DFT results

We ran DFT (r2SCAN) on tetragonal Sc₂Pd₃Ag (P4mm) and found that its bulk modulus is 121 GPa.

We ran MACE-MPA-0 (machine-learned potential) on epsilon-titanium monoxide and found that its bulk modulus is 180 GPa.

We ran r2SCAN+D3(BJ) on monoclinic ordered TiReS₃.₅Te₀.₅ (Pm) and found that its mean distance from the Ti site to its first shell of neighbours is 2.398 Å.

When rhombohedral cesium hexafluoroiodate(V) (R3̄m) is calculated with AM05, the elastic constant C11 is 15.96 GPa, the elastic constant C12 is 6.80 GPa, the elastic constant C13 is 5.58 GPa, the elastic constant C33 is 15.78 GPa and the elastic constant C44 is 1.72 GPa.

When Fe3Cu4 (R3) (+4.5% biaxial strain in the (10-10) plane, other dimensions held) is calculated with DFT-PBEsol, the density of states within about 0.2 eV of the Fermi level is 0.919 states/eV per atom, the spin polarisation near the Fermi level is -60.51 %, the largest spin moment on one atom is 2.557 μB and the mean in-plane stress, positive in tension is 13.85 GPa.

We ran DFT (r2SCAN) on trigonal Nb₃Si₅C₈ (P3m1) (uniaxial [11̄00] strain of +1.2%) and found that its theoretical band gap is 0.00 eV.

We ran DFT-PBEsol on tetragonal CaCoPdGe₂ (I4̄m2) and found that its energy of formation is -0.58 eV/atom.

When tetragonal WNi₈ (I4/mmm) (uniaxial [100] strain of +1.2%) is calculated with PET-OMat-S (machine-learned potential), the volume is 11.3 Å³/atom.

When ZnSiO3 (Ibam) (-2% uniaxial strain along [001]) is calculated with PET-OMat-S (machine-learned potential), the volume is 14.4 Å³/atom. Experimentally, unstrained ZnSiO3 (C2/c) has a volume of 11.05 Å³/atom (diffraction).

When tetragonal MnPt₃Ni₁₂ (P4/mmm) (lattice fixed to that of MnCo₃Ni₁₂) is calculated with DFT (r2SCAN), the density of states within about 0.4 eV of the Fermi level is 0.958 states/eV per atom, the spin polarisation near the Fermi level is -59.60 % and the largest spin moment on one atom is 3.512 μB.

When cubic ordered K₀.₅Rb₀.₅UO₃ (Fm3̄m) is calculated with HLE16, the net moment is 0.20 μB/atom.

We ran PBEsol+DMFT on tetragonal VNi₂ (I4/mmm) and found that its theoretical band gap is 0.00 eV.

We ran DFT-PBEsol on trigonal Na₂AgCoCl₆ (P3̄m1) and found that its lowest optical phonon at the zone centre (negative if imaginary) is -81.54 cm⁻¹.

We ran rev-vdW-DF2 on Au2AgSn (R3m) (on the lattice of Au2CuSn) and found that its density of states within about 0.2 eV of the Fermi level is 0.295 states/eV per atom and its mean Fermi velocity is 10.89 10⁵ m/s.

When Bi2O2Te (I4/mmm) is calculated with PET-OMAD-S (machine-learned potential), the volume is 19.8 Å³/atom.

We ran DFT-PBEsol on trigonal Ca₃STe₂ (P3̄m1) and found that its bulk modulus is 46 GPa.

When Ce2O2Cl5 (Cmmm) (-1.5% biaxial strain in the (010) plane) is calculated with DFT-PBEsol, the volume is 25.6 Å³/atom.

When orthorhombic Cs₃AgGe₄ (Pmmn) is calculated with DFT (r2SCAN), the mean electron mass is 0.63 m_e.

When KCrF2Cl2 (P4/mmm) is calculated with hybrid DFT (HSE06) (remark: not the ground state), the theoretical band gap is 3.50 eV.

When monoclinic C₈H₈N₂S₂ (C2/c) (under 3 GPa) is calculated with HSE06+D3, the density is 1.748 g/cm³, the mean distance to the nearest neighbour is 1.165 Å and the mean distance from the S site to its first shell of neighbours is 1.683 Å.

We ran PBEsol+DMFT on CaRhFeAsP (Imm2) (+1.5% shear strain between [010] and [001]) and found that its largest lasting moment of a d shell in the paramagnet is 0.365 μB, its largest instantaneous moment of a d shell is 1.775 μB and its mass enhancement of the quasiparticles is 1.292.

We ran hybrid DFT (HSE06) on cubic Rb₂LiAsF₆ (Fm3̄m) (-3.6% [001] uniaxial strain, lateral dimensions fixed) and found that its theoretical band gap is 5.93 eV.

When Zr2Ti2CN3 (R3m) (+2.4% uniaxial strain along [0001]) is calculated with DFT-PBEsol, the density of states within about 0.2 eV of the Fermi level is 0.338 states/eV per atom, the energy relative to the unstrained cell is 7.208 meV/atom and the uniaxial stress, positive in tension is 9.122 GPa.

When rhombohedral CdCrF₆ (R3̄) is calculated with DFT (r2SCAN) (remark: doubtful), the lattice constant a is 5.119 Å. When it is measured, a = 5.14, c = 14.075 Å (diffraction).

We ran HSEsol on RhPt8 (I4/mmm) (-1.5% uniaxial strain along [001]) and found that its density of states within about 0.2 eV of the Fermi level is 1.423 states/eV per atom.

We ran DFT-PBEsol on tetragonal strontium metatantalate (P4/mmm) (+2% biaxial strain parallel to (001), zero out-of-plane strain) and found that its onset of strong absorption (10 per μm) is 3.239 eV, its reflectance at 589 nm is 18.42 %, its refractive index at 589 nm is 2.504, its extinction coefficient at 589 nm is 0.000, its refractive index at 193 nm is 0.920 and its extinction coefficient at 193 nm is 0.886.

When Fe2Co3Cu3 (P-4m2) is calculated with EAM (force field), the elastic constant C44 is 89.94 GPa, the Poisson's ratio (Hill average) is 0.329, the longitudinal speed of sound in a polycrystal is 4.763 km/s, the transverse speed of sound in a polycrystal is 2.407 km/s and the elastic Debye temperature is 355.1 K.

When trigonal diphosphorus triselenide (P3̄m1) is calculated with DFT (r2SCAN), the theoretical band gap is 0.21 eV.

When orthorhombic Cu₂InBSe₄ (Aem2) is calculated with DFT (r2SCAN), the energy of formation is -0.32 eV/atom.

When cubic RhCo₃C (Pm3̄m) is calculated with DFT (r2SCAN) (remark: doubtful), the volume is 10.8 Å³/atom.

We ran DFT (r2SCAN) on tetragonal PtNi₄Al₅ (P4/m) (under biaxial strain of -3% in the (001) plane) and found that its theoretical band gap is 0.00 eV.

We ran HSE06+D3(BJ) on monoclinic Se₃Te₂ (Cc) (under biaxial strain of +1.2% in the (001) plane) and found that its theoretical band gap is 1.47 eV. Experiment gives Te0.4Se0.6 (alloy, P3121) a band gap of 1.25 eV (film, transmittance and reflectance).